Simulation summary

crystal	space group	case	functional	remark	result	experiment
CaSc$_2$HfO$_6$	R32, rhombohedral	-	DFT-PBE	-	density 5.343 g/cm³; mean distance to the nearest neighbour 2.038 Å; lattice constant a 5.614 Å; lattice constant c 13.82 Å; mean distance from the Sc site to its 6 nearest neighbours 2.109 Å	-
Fe$_2$Ni	Fd-3m, cubic	-	DFT-PBE	-	density 8.053 g/cm³; mean distance to the nearest neighbour 2.449 Å; lattice constant a 6.550 Å; shortest distance from Ni to another atom 2.716 Å	-
Nb$_2$Se$_5$	Pbam, orthorhombic	-	DFT (r2SCAN)	-	density 4.550 g/cm³; mean distance to the nearest neighbour 2.423 Å; lattice constant a 6.327 Å; lattice constant b 16.30 Å; lattice constant c 4.110 Å; mean distance from the Se site to its first shell of neighbours 2.453 Å	-
Mn$_2$HgS$_3$	P3m1, trigonal	-	DFT-PBEsol	-	density 4.978 g/cm³; mean distance to the nearest neighbour 2.424 Å; lattice constant a 4.006 Å; lattice constant c 19.52 Å; mean distance from the Mn site to its 4 nearest neighbours 2.413 Å	-
rock-salt PbTe	Fm-3m, cubic	-	DFT-PBE	-	density 7.843 g/cm³; mean distance to the nearest neighbour 3.285 Å; lattice constant a 6.569 Å; mean distance from the Pb site to its 6 nearest neighbours 3.285 Å	density = 8.24 g/cm³ (rock-salt), a = 6.46 Å (cubic, 298 K)
MgBeSe$_4$	P2$_1$/c, monoclinic	-	DFT-PBE	-	density 4.813 g/cm³; mean distance to the nearest neighbour 2.464 Å; lattice constant a 6.190 Å; lattice constant b 6.237 Å; lattice constant c 6.242 Å; β of the conventional cell 90.27 °	-
HfTaW$_2$Mo$_2$	Imm2, orthorhombic	-	DFT-PBEsol	-	density 14.72 g/cm³; mean distance to the nearest neighbour 2.778 Å; lattice constant a 5.242 Å; lattice constant b 5.303 Å; lattice constant c 7.459 Å; mean distance from the Ta site to its 16 nearest neighbours 3.126 Å	-
RuNi$_2$Al$_6$	P-3m1, trigonal	-	DFT-PBEsol	-	density 4.548 g/cm³; mean distance to the nearest neighbour 2.442 Å; lattice constant a 4.031 Å; lattice constant c 9.866 Å; mean distance from the Al site to its first shell of neighbours 2.665 Å	-
GaAl$_2$N$_3$	I-4m2, tetragonal	-	DFT-PBEsol	-	density 4.258 g/cm³; mean distance to the nearest neighbour 1.903 Å; lattice constant a 3.128 Å; lattice constant c 13.21 Å; mean distance from the N site to its 4 nearest neighbours 1.913 Å	-
CuO	Cmce, orthorhombic	-	rev-vdW-DF2	-	density 6.423 g/cm³; mean distance to the nearest neighbour 1.979 Å; lattice constant a 3.915 Å; lattice constant b 5.307 Å; lattice constant c 7.919 Å; shortest distance from Cu to another atom 1.979 Å	CuO (tenorite, C2/c): density = 6.509 g/cm³ (X-ray)
Ga$_2$AlSb$_3$	P3m1, trigonal	-	DFT-PBEsol	doubtful	density 5.103 g/cm³	-
GaP	R-3m, rhombohedral	-	DFT (LDA)	-	density 4.267 g/cm³; mean distance to the nearest neighbour 2.268 Å; lattice constant a 3.793 Å; lattice constant c 18.87 Å; shortest distance from Ga to another atom 2.346 Å	GaP (F-43m): density = 4.1297 g/cm³ (single crystal, 300 K)
NbWS$_3$Te	P3m1, trigonal	-	PBE+D3(BJ)	-	density 7.114 g/cm³; mean distance to the nearest neighbour 2.491 Å; lattice constant a 3.315 Å; lattice constant c 12.28 Å; mean distance from the Nb site to its 6 nearest neighbours 2.467 Å	-
Nb2O5	I4/mmm	-	DFT-PBE	-	density 3.326 g/cm³; mean distance to the nearest neighbour 1.911 Å; lattice constant a 5.253 Å; lattice constant c 9.620 Å; mean distance from the Nb site to its 5 nearest neighbours 1.920 Å	Nb2O5 (phase not stated): density = 4.47 g/cm³ (theoretical (fully dense))
CrSeO$_6$	Pmma, orthorhombic	-	DFT-PBE	-	density 2.974 g/cm³; mean distance to the nearest neighbour 1.699 Å; lattice constant a 7.081 Å; lattice constant b 7.098 Å; lattice constant c 5.042 Å; mean distance from the Cr site to its 5 nearest neighbours 1.743 Å	-
CdSe	P63/mmc	-	DFT-PBEsol	-	density 6.982 g/cm³; mean distance to the nearest neighbour 2.834 Å; lattice constant a 3.996 Å; lattice constant c 6.583 Å; mean distance from the Se site to its 6 nearest neighbours 2.834 Å	CdSe (wurtzite, P63mc): density = 5.6738 g/cm³ (298 K, X-ray density)
B$_3$N$_2$Sb	C2/m, monoclinic	-	rev-vdW-DF2	-	density 4.405 g/cm³; mean distance to the nearest neighbour 1.632 Å; lattice constant a 13.30 Å; lattice constant b 2.651 Å; lattice constant c 8.981 Å; β of the conventional cell 119.8 °	-
Cu3Ni3P4Cl4	Imm2	-	DFT-PBE	-	density 4.329 g/cm³; mean distance to the nearest neighbour 2.262 Å; lattice constant a 6.449 Å; lattice constant b 6.950 Å; lattice constant c 10.82 Å; mean distance from the Cu site to its first shell of neighbours 2.426 Å	-
Heusler MnNi$_2$Sb	-	-	DFT-PBE	-	density 8.763 g/cm³; mean distance to the nearest neighbour 2.625 Å; lattice constant a 6.063 Å; mean distance from the Ni site to its 8 nearest neighbours 2.625 Å	a = 6.013 Å (Cu2AlMn type (L21))
Ni$_4$N	P-43m, cubic	+1% (001) biaxial strain	DFT-PBEsol	-	density 8.004 g/cm³; mean distance to the nearest neighbour 1.735 Å; shortest distance from N to its first shell of neighbours 1.735 Å; longest distance from N to its first shell of neighbours 1.735 Å; strain normal to the (001) plane -1.913 %	-
A15 Nb3Sn	Pm-3n	-	DFT-PBE	-	density 8.778 g/cm³; mean distance to the nearest neighbour 2.737 Å; lattice constant a 5.318 Å; mean distance from the Sn site to its 12 nearest neighbours 2.973 Å	density = 8.92 g/cm³ (Cr3Si type, from X-ray cell, X-ray density), a = 5.293 Å (cubic A15, 300 K, X-ray powder diffraction)
ZrSn$_2$N$_4$	Pm, monoclinic	-	DFT-PBEsol	-	density 5.593 g/cm³; mean distance to the nearest neighbour 2.044 Å; lattice constant a 8.438 Å; lattice constant b 3.474 Å; lattice constant c 8.762 Å; β of the conventional cell 117.2 °	-
LaVO$_2$S	P4/mmm, tetragonal	-	DFT-PBE	not the ground state	density 5.691 g/cm³; mean distance to the nearest neighbour 2.222 Å; lattice constant a 3.970 Å; lattice constant c 4.702 Å; mean distance from the V site to its 4 nearest neighbours 1.985 Å	-
AlP	R-3m	-	PBE+D3(BJ)	-	density 2.312 g/cm³; mean distance to the nearest neighbour 2.299 Å; lattice constant a 3.838 Å; lattice constant c 19.57 Å; mean distance from the Al site to its 4 nearest neighbours 2.428 Å	AlP (cubic, F-43m): density = 2.4 g/cm³ (300 K)
Sr$_4$BiSb	Cmmm, orthorhombic	-	DFT-PBEsol	-	density 5.086 g/cm³; mean distance to the nearest neighbour 3.364 Å; lattice constant a 7.086 Å; lattice constant b 17.76 Å; lattice constant c 7.070 Å	-
B20 NiSi	-	uniaxial strain ε = -1% along [001]	DFT-PBEsol	-	density 6.469 g/cm³; mean distance to the nearest neighbour 2.341 Å; shortest distance from Si to its first shell of neighbours 2.341 Å; longest distance from Si to its first shell of neighbours 2.425 Å; mean transverse strain 0.429 %	unstrained NiSi (Pnma): density = 5.927 g/cm³ (X-ray)
WMoTe$_4$	P-6m2, hexagonal	-	rev-vdW-DF2	-	density 8.609 g/cm³; mean distance to the nearest neighbour 2.734 Å; lattice constant a 3.535 Å; lattice constant c 14.09 Å; mean distance from the Mo site to its 6 nearest neighbours 2.731 Å	-
SrRuO$_3$	I4/mcm, tetragonal	-	DFT-PBE	-	density 6.347 g/cm³; mean distance to the nearest neighbour 2.113 Å; lattice constant a 5.555 Å; lattice constant c 8.026 Å; mean distance from the Ru site to its 6 nearest neighbours 2.001 Å	SrRuO3 (orthorhombic, Pnma): density = 6.484 g/cm³
HfCo$_2$	Fd-3m, cubic	-1% (001) biaxial strain	DFT-PBEsol	-	density 12.73 g/cm³; mean distance to the nearest neighbour 2.514 Å; shortest distance from Co to its first shell of neighbours 2.376 Å; longest distance from Co to its first shell of neighbours 2.399 Å; strain normal to the (001) plane 0.904 %	-
HfSi3O8	P3m1	-	DFT-PBEsol	-	density 2.731 g/cm³; mean distance to the nearest neighbour 1.639 Å; lattice constant a 5.441 Å; lattice constant c 9.265 Å; mean distance from the Hf site to its 4 nearest neighbours 1.900 Å	-
high-temperature tetragonal La$_2$NiO$_4$	-	-	DFT-PBEsol	-	density 6.853 g/cm³; mean distance to the nearest neighbour 2.179 Å; lattice constant a 3.916 Å; lattice constant c 12.66 Å; mean distance from the Ni site to its 4 nearest neighbours 1.958 Å	a = 3.862, c = 12.667 Å (K2NiF4 type); La2NiO4 (Fmmm): density = 7.02 g/cm³ (powder, 298 K, from literature cell parameters, X-ray density)
Cd$_5$S$_4$Se	I4/mmm, tetragonal	-	DFT (LDA)	-	density 6.470 g/cm³; mean distance to the nearest neighbour 2.663 Å; lattice constant a 3.823 Å; lattice constant c 27.02 Å; mean distance from the Cd site to its 6 nearest neighbours 2.703 Å	-